Simulation summary

[PET-OMAD-S (machine-learned potential)] rhombohedral tin zirconium iodide SnZrI6 [R-3, no. 148]: atomic volume = 38.4 Å3/atom
[DFT (PBEsol)] tetragonal B7N5P2 [I-4m2, no. 119]: atomic volume = 7.3 Å3/atom
[r²SCAN+D3(BJ)] orthorhombic Sr4OSe3 [Pmmm, no. 47]: atomic volume = 27.1 Å3/atom
[DFT-LDA] trigonal cesium aluminum bismuth hydride CsAlBiH [P3m1, no. 156]: atomic volume = 28.0 Å3/atom
[r2SCAN meta-GGA] LiO2Cl [C2/c]: atomic volume = 12.1 Å3/atom [experimental value: LiO2Cl (P42/ncm): volume 14.35 Å³/atom (293 K, diffraction)]
[mBEEF] orthorhombic FeB (iron monoboride) [Cmcm, no. 63]: atomic volume = 8.0 Å3/atom [experimental value: FeB (Pnma): volume 8.23 Å³/atom (300 K, diffraction)]
[SCAN] monoclinic potassium silver oxide KAgO2 [C2/m, no. 12]: atomic volume = 16.1 Å3/atom
[SevenNet-l3i5 (machine-learned potential)] triclinic ruthenium arsenide RuAs4 [P-1, no. 2]: atomic volume = 19.6 Å3/atom
[PET-OMAD-S+D3(BJ) (machine-learned potential)] hexagonal BaCdOTe [P63mc, no. 186]: atomic volume = 26.3 Å3/atom
[MS2] orthorhombic Mo3Al5 intermetallic [Cmmm, no. 65]: atomic volume = 15.0 Å3/atom
[r2SCAN meta-GGA] rhombohedral magnesium niobium nitride MgNbN2 [R-3m, no. 166]: atomic volume = 10.4 Å3/atom
[PET-MAD-S 1.6 (machine-learned potential)] tetragonal ordered In0.5Al0.5P [P-4m2, no. 115], biaxially strained by +3% in the (100) plane: atomic volume = 24.0 Å3/atom
[DFT (PBEsol)] trigonal BaSi2 [P-3m1]: atomic volume = 24.4 Å3/atom [experimental value: volume 25.20 Å³/atom (diffraction)]
[SevenNet-0+D3(BJ) (machine-learned potential)] ZnSc2ZrN4 [I-4]: atomic volume = 14.2 Å3/atom
[DFT (PBEsol)] trigonal sodium scandium selenide NaScSe2 [P-3m1, no. 164]: atomic volume = 22.7 Å3/atom
[HSE06 hybrid DFT] CoPdNi2 [R3m], +1.2% biaxial strain in the (0001) plane: atomic volume = 13.3 Å3/atom
[TM] hexagonal tantalum zirconium carbide Ta3ZrC4 [P-6m2, no. 187]: atomic volume = 11.4 Å3/atom
[PET-OMAD-S (machine-learned potential)] Al3PSb2 [I-4m2], -1.5% biaxial strain in the (001) plane: atomic volume = 25.5 Å3/atom
[DFT (PBEsol)] monoclinic ScAsSe3 [P21/m, no. 11]: atomic volume = 23.8 Å3/atom
[DFT (PBEsol)] Mg2Zn2STe3 [Cm]: atomic volume = 27.8 Å3/atom
[DFT (PBEsol)] rhombohedral In5Al2As5Bi2 [R3m, no. 160]: atomic volume = 29.2 Å3/atom
[HSE06 hybrid DFT] monoclinic copper bismuth oxide CuBiO2 [C2/m, no. 12]: atomic volume = 17.7 Å3/atom
[rSCAN] cubic ZrOsIrAl intermetallic [F-43m, no. 216]: atomic volume = 15.6 Å3/atom
[DFT-LDA] cubic ordered Hf0.75Ti0.25O2 [P-43m, no. 215]: atomic volume = 10.3 Å3/atom
[DFT (PBEsol)] orthorhombic ordered MgS0.6Se0.2Te0.2 [Imm2, no. 44], under 1 GPa: atomic volume = 24.7 Å3/atom
[PET-OMAD-S (machine-learned potential)] orthorhombic Ga4NP2As [Amm2, no. 38]: atomic volume = 18.3 Å3/atom
[DFT-LDA] trigonal BiTeF [P3m1, no. 156], uniaxially strained by +0.8% along [11-20] (remark: doubtful: it relaxed to a cell whose proportions differ from the given one's by over 8%): atomic volume = 23.0 Å3/atom
[DFT (PBEsol)] NaGaGeBrCl5 [P1]: atomic volume = 25.4 Å3/atom
[PET-OMat-S (machine-learned potential)] monoclinic Ba5AsP7 [Cm, no. 8]: atomic volume = 30.9 Å3/atom
[PET-OMat-S (machine-learned potential)] tetragonal manganese iron silicide MnFeSi4 [P4/mmm, no. 123]: atomic volume = 12.8 Å3/atom
[r2SCAN meta-GGA] cubic ZrV4W intermetallic [F-43m, no. 216]: atomic volume = 15.2 Å3/atom
[DFT (PBEsol)] monoclinic Ba2ZnO2Br2 [C2/m, no. 12]: atomic volume = 24.1 Å3/atom